DFT results

In experiments on unstrained ZnO (P63mc), the transverse speed of sound is 2.73 km/s (303 K) and the Debye temperature is 440 K (calorimetric, adiabatic calorimetry below 20 K). In experiments on unstrained ZnO (zincite, P63mc), the longitudinal speed of sound is 6.4 km/s. With SevenNet-l3i5 (machine-learned potential), we obtain for ZnO [Fm3̄m] (on the lattice of NiO) a polycrystalline longitudinal sound velocity of 6.965 km s⁻¹, a v_t (polycrystal) of 3.323 km s⁻¹ and a Debye temperature from elastic wave velocities of 526.9 K.

With PBE+D4, we obtain for Al₂PAs [P4̄m2] a relative energy E_rel (reference: Cm structure) of -0.41 meV per atom.

Calculations on Pb₂ZrTiO₆ [Pmm2] (started as Pmm2) with PBE (remark: without LO-TO splitting) yield a highest Γ-point phonon frequency of 718 1/cm.

With PBEsol, we obtain for Pd₃PtAl₃Ge [R3] (+1.6% biaxial strain in the (0001) plane) a N(E) within ~0.2 eV of E_F of 0.239 states/eV per atom, an E_strain of 5.906 meV per atom and an avg. in-plane stress (+ = tension) of 4.062 GPa.